First-principles data

According to GGA-PBEsol, K3As [Fm-3m, #225] (-1% isotropic strain within the (110) plane) has a volume of 31.9 Å³ per atom. Experimentally, unstrained K3As (P63/mmc) has a volume of 36.99 Å³/atom (diffraction). At the MACE-MPA-0 (machine-learned potential) level, Cs2ZrI6 [Fm-3m] shows a volume of 48.4 Å³ per atom. According to GGA-PBE, BaAl2ZrO6 [R32, #155] (P = 8 GPa) has a volume of 10.7 Å³ per atom. According to r2SCAN+rVV10, MgCo2O4 [Pmmn, #59] (-1.2% isotropic strain within the (100) plane) has a volume of 9.2 Å³ per atom. According to PET-OMat-S (machine-learned potential), KEuAu2As2 [P-3m1, #164] has a volume of 26.2 Å³ per atom. At the r²SCAN level, NaZn2Ge2 [I4/mmm] shows a volume of 18.8 Å³ per atom. At the MACE-MPA-0 (machine-learned potential) level, NaBiS2 [P4/mmm, #123] shows a volume of 23.4 Å³ per atom. At the GGA-PBE level, In2GaAs3 [Cm, #8] (chemically ordered, Cm) shows a volume of 27.6 Å³ per atom. At the SevenNet-l3i5 (machine-learned potential) level, CSi2O6 [C222, #21] (P = 2 GPa) shows a volume of 11.7 Å³ per atom. According to GGA-PBEsol, Tl3AsS3 [R3m, #160] has a volume of 25.7 Å³ per atom. Measurements on it find a volume of 26.41 Å³/atom (diffraction). At the DFT-LDA level, GeSb2Te4 [I-4m2, #119] shows a volume of 30.2 Å³ per atom. At the optB88-vdW level, V2WMoS8 [Pmm2, #25] shows a volume of 17.8 Å³ per atom. According to AM05, Cu6SeTe5 [Cm, #8] has a volume of 23.4 Å³ per atom. At the GGA-PBE level, NaNbO3 [R3m, #160] shows a volume of 12.7 Å³ per atom. Experiment gives NaNbO3 (Pbcm) a volume of 11.92 Å³/atom (diffraction). According to EAM (force field), AlCu [R-3m, #166] has a volume of 13.0 Å³ per atom. Experimentally, AlCu (C2/m) has a volume of 14.03 Å³/atom (diffraction). At the SevenNet-l3i5 (machine-learned potential) level, AuInSe2 [P3m1, #156] shows a volume of 29.5 Å³ per atom. According to PBE+D3, Al4P2AsSb [P-42m, #111] (uniaxial strain ∥ [110]: -3.6%) has a volume of 23.2 Å³ per atom. At the PW91 level, TaNbO5 [I4mm, #107] shows a volume of 19.2 Å³ per atom. According to SevenNet-l3i5 (machine-learned potential), La5Sn3 [P63/mcm, #193] has a volume of 34.7 Å³ per atom. According to MACE-MPA-0 (machine-learned potential), Ag3Co [Imm2, #44] has a volume of 16.4 Å³ per atom. According to GGA-PBE, AuBiSn2O6 [Pmm2, #25] (remark: doubtful) has a volume of 14.5 Å³ per atom. According to MACE-MPA-0 (machine-learned potential), MgTaNbO6 [P-421m, #113] (uniaxial strain ∥ [001]: -2.4%) has a volume of 11.7 Å³ per atom. According to MACE-MPA-0 (machine-learned potential), HfRuTi2O8 [C2/m, #12] has a volume of 11.3 Å³ per atom. At the GGA-PBE level, Co4GeSi3 [R3, #146] (-1.5% isotropic strain within the (0001) plane) shows a volume of 11.1 Å³ per atom.